DFT results

| compound | space group | method | result | observed |
|---|---|---|---|---|
| GdI₆Sb | C2, no. 5 | DFT-HSE06 | computed bandgap 3.0 eV | - |
| CuZnRhF6 | P42nm | DFT-r2SCAN | computed minimum direct band gap 0.52 eV | - |
| I₂NpO₈ | P2₁/c, no. 14 | DFT-HSE06 | computed minimum direct band gap 3.45 eV | - |
| RhTi₂Se₄ (rhodium titanium selenide) | C2/m, no. 12 | DFT-r2SCAN | electronic density of states at the Fermi level N(EF) 0.53 per eV per atom | - |
| Li₃TbSc₂Se₆ (lithium terbium scandium selenide) | C2/m, no. 12 | DFT-r2SCAN | effective mass of electrons 0.58 m_0 | - |
| C₁₅H₂₆Br₂N₂Zn | P1, no. 1 | r²SCAN+rVV10 | effective mass of electrons 1.40 m_0 | - |
| Y-Cu-Ga-Al compound Y₂Cu₃Ga₄Al | P4̄m2, no. 115 | DFT-r2SCAN | average atomic basin volume of yttrium from Bader analysis 15.9 Å3; average atomic basin volume of copper from Bader analysis 16.8 Å3; average atomic basin volume of gallium from Bader analysis 19.7 Å3; average atomic basin volume of aluminum from Bader analysis 10.5 Å3 | - |
| Mo-Co-Rh compound Mo₅CoRh₆ | Immm, no. 71 | DFT-r2SCAN | EFG Vzz (Co) 3.43 ×10²¹ V/m²; EFG asymmetry parameter η at the Co site 0.86; Co quadrupolar coupling constant CQ (absolute value) 34.8 MHz; highest nuclear quadrupole resonance frequency of cobalt 6.88 MHz | - |
| CaCu5-type Fe₅Th | - | DFT-r2SCAN | logarithmic volume derivative of the magnetic moment 0.73; K 127 GPa | - |
| Ba₄Br₂ISb | P2/m, no. 10 | r²SCAN+rVV10 | Fermi-level density of states g(EF) in the presence of SOC 0.45 per eV per atom | - |
| Y-Co-Cu compound Y₃CoCu₂ | Pnma, no. 62 | DFT-r2SCAN | enthalpy of formation -0.1 eV atom⁻¹ | - |
| Sr3AgZn | P21/m | DFT-r2SCAN | average atomic basin volume of strontium from Bader analysis 27.1 Å3; average atomic basin volume of silver from Bader analysis 58.5 Å3; average atomic basin volume of zinc from Bader analysis 37.7 Å3 | - |
| LaCH | C2/m, no. 12 | DFT-r2SCAN | imaginary part of the dielectric constant due to interband transitions at 3 eV 2.2; imaginary part of the dielectric constant due to interband transitions at 5 eV 3.1 | - |
| K3NbO(AsO4)2 | Pnma | DFT-r2SCAN | average volume per atom 16 Å^3/atom | volume 15.96 Å³/atom (diffraction) |
| Y₄Mo₄O₁₁ (yttrium molybdenum oxide) | Pbam, no. 55 | r²SCAN+U | enthalpy of formation -2.8 eV atom⁻¹ | - |
| Pd₄AuGaP (palladium gold gallium phosphide) | P4/mmm, no. 123 | DFT-r2SCAN | computed bandgap 0.0 eV | - |